First-principles data

With LDA, we obtain for A15 V3Ge (+3.6% shear deformation between [110] and [001]) a calculated band gap of 0.0 eV. When unstrained V3Ge (Pm-3n) is measured, the band gap is 0 eV (a metal, no gap).
With r2SCAN, we obtain for PtNi2In4 (R-3m) (-1.5% uniaxial strain along [0001]) a calculated band gap of 0.0 eV.
Calculations on SrMgF4 (strontium magnesium fluoride) (No. 63) with SOGGA yield a calculated band gap of 6.2 eV.
Calculations on Gd3Al (No. 99) with PBEsol+U (remark: not the ground state) yield a calculated band gap of 0.0 eV.
Calculations on In5PSb4 (No. 82) (at p = 3 GPa) with HSE06 yield a calculated band gap of 0.8 eV.
Calculations on CsRbMgPb (No. 40) (constrained to the CsKMgPb lattice) with HSE12s yield a calculated band gap of 0.3 eV.
Calculations on W2S (C2/m) (on the lattice of W2Se) with LDA yield a calculated band gap of 0.0 eV.
Calculations on C18Br2F10N2S2 (No. 14) (at p = 2 GPa) with HSE12 yield a calculated band gap of 3.2 eV.
Calculations on NiVO4 (No. 74) ((001) in-plane biaxial strain of +1.2%) with HSE06 yield a calculated band gap of 1.5 eV.
With PBEsol, we obtain for Fr2PtF6 (Fm-3m) (on the lattice of Fr2NiF6) a calculated band gap of 2.6 eV.
With HSEsol, we obtain for LaAgSeSO8 (No. 156) ((0001) in-plane biaxial strain of -1.2%) a calculated band gap of 4.8 eV.
Calculations on Li2HgSiSe4 (No. 121) with HSE06 yield a calculated band gap of 2.2 eV.
Calculations on Nb2ZrS4Te2 (No. 164) with N12-SX yield a calculated band gap of 0.0 eV.
Calculations on Ta5C3P2 (No. 166) (-1.5% [0001] uniaxial strain) with PBEsol yield a calculated band gap of 0.0 eV.
With PBEsol, we obtain for K2GeF6 (P-3m1) (+1.2% biaxial strain in the (0001) plane) a calculated band gap of 6.0 eV.
Calculations on Sr3GeH2 (Cmcm) (on the lattice of Sr3PbH2) with HSE06 yield a calculated band gap of 0.5 eV.
With revPBE0, we obtain for NiPbF6 (No. 148) a calculated band gap of 3.7 eV.
With RS-DDH, we obtain for SiO2 (P6222) a calculated band gap of 10.0 eV. In the lab, SiO2 (phase not stated) shows a band gap of 9.0 eV (300 K).
Calculations on SrO6Br2 (C2/c) (on the lattice of BaO6Br2) with PBE0 yield a calculated band gap of 6.9 eV.
With mBEEF, we obtain for C10H6Cl2N2O4 (No. 2) ((001) in-plane biaxial strain of +2%) a calculated band gap of 1.7 eV.
Calculations on Ta4Fe2NiPtSn4 (I-4) with LDA yield a calculated band gap of 0.6 eV.
Calculations on TiRh (P4/mmm) (+3% shear strain between [100] and [001]) with r2SCAN yield a calculated band gap of 0.0 eV. Experimentally, unstrained TiRh (phase not stated) has a band gap of 0 eV (a metal, no gap).
Calculations on MgLaNO (No. 29) with DSH yield a calculated band gap of 3.0 eV.
Calculations on Cu2WSe5 (No. 12) with HSE06 yield a calculated band gap of 0.0 eV.
Calculations on YFeIrSi2 (No. 119) ((001) in-plane biaxial strain of -1%) with HSE06 yield a calculated band gap of 0.0 eV.
Calculations on C4Se6 (No. 14) (at p = 1 GPa) with HSE06+D3(BJ) yield a calculated band gap of 1.8 eV.
With LDA, we obtain for TiFeSb (No. 186) a calculated band gap of 0.0 eV.
Calculations on Pb2SnNb3O9 (No. 65) (+1.12% shear deformation between [100] and [001]) with PBEsol+DMFT yield a calculated band gap of 0.0 eV.
Calculations on Ba2Lu2O5 (No. 123) with LDA yield a calculated band gap of 1.9 eV.
With r2SCAN, we obtain for SnGe8Si3 (No. 156) a calculated band gap of 0.0 eV.
With HSE06, we obtain for Be2Si2PAs3 (No. 5) a calculated band gap of 1.6 eV.
Calculations on VMo2Si2C5 (P3m1) with r2SCAN yield a calculated band gap of 0.0 eV.